DFT results

TaSn3S7Se (space group P3m1), Sb substituting for Ta, 1 in 4 / r2SCAN+D3(BJ) / lattice constant a 3.651 Å / lattice constant c 23.77 Å / mean distance from the doped site to its 6 nearest neighbours 2.637 Å / change in volume per atom 1.853 %
Ir1 Mo6 Pt1 (space group No. 200) / r2SCAN / lattice constant a 4.984 Å
As3 Cu2 O1 U2 (space group No. 129), As-site Si (site 3 of 3), dopant: Si, 8.33% / PBEsol / lattice constant a 3.854 Å / lattice constant c 17.52 Å / mean distance from the doped site to its 4 nearest neighbours 2.428 Å / change in volume per atom -0.601 %
CoNiSi (space group Pnma) / r2SCAN / lattice constant a 4.921 Å / lattice constant b 3.651 Å / lattice constant c 6.989 Å / density 7.707 g/cm³ / mean distance to the nearest neighbour 2.284 Å / shortest distance between two atoms 2.280 Å [experiment: a = 4.964 Å (powder, Guinier X-ray diffraction, on the paper's own axes)]
Ga4Al2P3Sb3 (space group P3m1), Zn substituting for Ga (site 4 of 4), 1 in 12 / r2SCAN / lattice constant a 4.075 Å / lattice constant c 20.35 Å / mean distance from the doped site to its 4 nearest neighbours 2.502 Å / change in volume per atom -0.711 %
Al3 Pt2 (space group No. 164), Pt-site Ru, site fraction 1/18 / r2SCAN / lattice constant a 4.205 Å / lattice constant c 5.198 Å / mean distance from the doped site to its 11 nearest neighbours 2.649 Å / change in volume per atom -0.145 %
Pb1 Se2 Sr1 (space group No. 123) / r2SCAN / lattice constant a 4.404 Å / lattice constant c 6.236 Å
YAu2 (space group I4/mmm), In substituting for Au, 1 in 18 / r2SCAN / lattice constant a 3.729 Å / lattice constant c 9.097 Å / mean distance from the doped site to its 10 nearest neighbours 3.065 Å / change in volume per atom 1.101 %
Ge1 Se4 Sn3 (space group No. 6) / r2SCAN+rVV10 / lattice constant a 4.590 Å / lattice constant b 4.036 Å / lattice constant c 11.35 Å
Mn4AuC2As (space group P-6m2) / r2SCAN / lattice constant a 2.989 Å / lattice constant c 12.22 Å
La2Pd3TiSn4 (space group C222), Pb substituting for Sn (site 2 of 3), 1 in 12 / r2SCAN / lattice constant a 6.322 Å / lattice constant b 6.332 Å / lattice constant c 11.61 Å / mean distance from the doped site to its 4 nearest neighbours 2.784 Å / change in volume per atom 0.599 %
Ge1 Mn2 S4 (space group No. 227) / r2SCAN / lattice constant a 10.28 Å
Nb1 Ta6 (space group No. 148) / r2SCAN / lattice constant a 12.36 Å / lattice constant c 2.864 Å
As2 Rb3 (space group No. 15), Rb-site Ba (10-fold site), site fraction 1/18 / r2SCAN / lattice constant a 9.066 Å / lattice constant b 9.215 Å / lattice constant c 9.095 Å / mean distance from the doped site to its 10 nearest neighbours 3.632 Å / change in volume per atom -1.130 %
Mo1 S1 Te1 (space group No. 44) / r2SCAN+rVV10 / lattice constant a 3.352 Å / lattice constant b 27.82 Å / lattice constant c 5.760 Å / density 6.322 g/cm³ / mean distance to the nearest neighbour 2.506 Å / mean spacing of the layers 6.955 Å
MoSi2-type Ti2Pd (space group I4/mmm) / r2SCAN / lattice constant a 3.101 Å / lattice constant c 9.938 Å [experiment: a = 3.09, c = 10.054 Å (X-ray powder diffraction)]